DFT results

compound, symmetry, case, functional, remark, result, experimental value
CdI2, -, "Tl substituting for Cd in a sheet, 1 in 12", DFT (PBE), -, "lattice constant a 4.351 Å; out-of-plane distance between the outermost atoms 3.568 Å; doped-site bond distance d_avg, averaged over the 6 nearest neighbours 3.220 Å; areal strain based on area per atom 1.097 %", -
Zr₂TeSSe₂, -, sheet, RPBE, doubtful: it includes the strain energy of another functional's geometry, E_mix (reference: ZrSSe and ZrTeSe sheets of the same type) 4.376 meV per atom, -
Zr₂Ti₂GaAl₃ intermetallic, "P2/m, monoclinic", -, MACE-MPA-0 (machine-learned potential), -, bulk modulus K 112 GPa, -
indium copper antimonide InCu₂Sb, "P-6m2, hexagonal", "(11-20) face, thickness t = 12.6 Å", DFT (PBE), -, surface formation energy 0.74 J/m^2, -
HfSnS2Se2, Pm, -, PBE+D3(BJ), doubtful, arithmetic mean of the Voigt and Reuss shear moduli 19.16 GPa; Hill Young's modulus EH 48.23 GPa; Voigt-Reuss-Hill Poisson ratio ν_VRH 0.259, -
scandium gallium oxide ScGaO₃, "C2/m, monoclinic", -, MACE-MPA-0 (machine-learned potential), -, cell volume per atom 12.1 Å³ per atom, -
vacancy-ordered double perovskite Rb₂TeCl₆, -, "(111) face, thickness t = 18.3 Å", HSE06@PBE, -, theoretical band gap 3.39 eV, "bulk Rb2TeCl6 (Fm-3m): optical gap = 2.38 eV (300 K, diffuse reflectance)"
Y2Sc2InN5, C2/m, "neutral Y-on-Sc antisite, 30-atom cell", DFT (PBEsol), -, average outward movement of the atoms coordinating the defect site 0.068 Å; maximum host-atom displacement 0.080 Å, -
antifluorite Na₂Te, -, "neutral missing Na atom, Te-rich case, periodic cell with 24 atoms", PBE+D3(BJ), doubtful: it includes the strain energy of another functional's geometry, ΔEf 1.41 eV, -
calcium lead oxide Ca₂PbO₄, "Pbam, orthorhombic", "(010) face, thickness t = 5.0 Å", HSE06@PBE, -, theoretical smallest direct gap 3.094 eV, -
B₈As₃PSb₄, "I-4m2, tetragonal", -, MACE-MPA-0 (machine-learned potential), -, bulk modulus K 133 GPa, -
magnesium cadmium zinc oxide Mg₂CdZnO₄, "P3m1, trigonal", -, DFT (PBE), doubtful: it includes the strain energy of another functional's geometry, formation energy per atom -1.90 eV/atom, -
CuAl2-type Zr₂Rh, -, -, DFT (PBEsol), -, cell volume per atom 19.2 Å³ per atom, -
orthorhombic LaTaO₄, -, "P incorporated on the O sublattice (site 3 of 4), 1 out of 16", MACE-MPA-0 (machine-learned potential), -, substitution energy E_sub 7.00 eV, -
δ-MoN, "P6₃mc, hexagonal", "neutral missing N atom (site 1 of 2), cell size N_atoms = 32", DFT (PBEsol), -, average outward movement of the atoms coordinating the defect site 0.037 Å; maximum host-atom displacement 0.095 Å, -
GeSSe, -, "neutral missing S atom in a sheet, 36-atom supercell, elemental reference states", MACE-MPA-0+D3(BJ) (machine-learned potential), -, ΔEf 0.92 eV, -
cobalt germanide Co₃Ge₂, "P-6m2, hexagonal", "(11-20) face, thickness t = 5.8 Å", DFT (PBE), -, theoretical band gap 0.00 eV, -
BiSbTe3, -, "Se substituting for Te (next to 2 Bi and 1 Sb) in a sheet, 1 in 12", HSE06@PBE, doubtful, electron affinity χ 4.06 eV, -
trigonal Te, P3121, "(0001) surface, 9.9 Å film", PBEsol+D3, -, work function Φ 4.55 eV, "Te (P3121): work function = 4.73 eV (approximate, photoelectric threshold)"
tungsten molybdenum oxide WMoO₆, "Pm, monoclinic", -, rev-vdW-DF2, doubtful, hole effective mass (harmonic mean over directions) 1.763 m0, -
Bi₂Sb₄Se₆Te₃, "C2/m, monoclinic", "sheet, 1L nanosheet", r2SCAN+D3(BJ), -, cleavage energy 0.32 J/m^2, -
Ge5Si2C, P3m1, "neutral Ge vacancy (site 3 of 5), 32-atom cell, from the pure elements", PET-OMat-S (machine-learned potential), -, ΔEf 2.51 eV, -
wurtzite CdS, "P6₃mc, hexagonal", "(10-10) face, thickness t = 3.6 Å", HSE06@PBE, -, theoretical smallest direct gap 2.892 eV, bulk CdS (P63mc): band gap = 2.42 eV
CoPdNi, P3m1, "(11-20) surface, 5.2 Å film", revPBE, -, work function Φ 4.08 eV, -
SnSi₂Ge₃, "P3m1, trigonal", "neutral missing Si atom (next to 1 Ge and 3 Si), cell size N_atoms = 24", DFT (PBE), -, average outward movement of the atoms coordinating the defect site -0.536 Å; maximum host-atom displacement 1.957 Å, -
RhAuPb₄ intermetallic, "I422, tetragonal", "(100) face, thickness t = 7.0 Å", DFT (PBE), doubtful: it includes the strain energy of another functional's geometry, surface formation energy 0.49 J/m^2, -
WMoS4, Pmmn, -, rev-vdW-DF2, -, formation energy per atom -1.01 eV/atom, -
BaSrSnTiO₆, "F-43m, cubic", -, DFT (PBE), doubtful: the cell and its end members may not have kept one structure, Ba₂SnTiO₆–Sr₂SnTiO₆ mixing energy (Fm-3m endmembers as reference) 4.552 meV per atom, -
orthorhombic OsB2, Pmmn, "C substituting for B, 12.5% C", DFT (r2SCAN), -, "lattice constant a 2.866 Å; unit-cell parameter b 4.657 Å; c-axis length 4.106 Å; doped-site bond distance d_avg, averaged over the 3 nearest neighbours 1.748 Å; relative change in volume per atom -0.666 %", -
CaMnZn₂ intermetallic, "P4/nmm, tetragonal", "(100) face, thickness t = 8.1 Å", DFT (PBEsol), -, surface formation energy 0.28 J/m^2, -
monoclinic Y2O3, C2/m, "(100) surface, 11.3 Å film", DFT (r2SCAN), doubtful: it includes the strain energy of another functional's geometry, surface formation energy 1.30 J/m^2, "Y2O3 (monoclinic, C2/m): mean surface energy = 2.78 J/m² (surface enthalpy)"
orthorhombic PtSi, Pnma, -, DFT (PBEsol), -, cell volume per atom 14.9 Å³ per atom, volume = 14.95 Å³/atom (diffraction)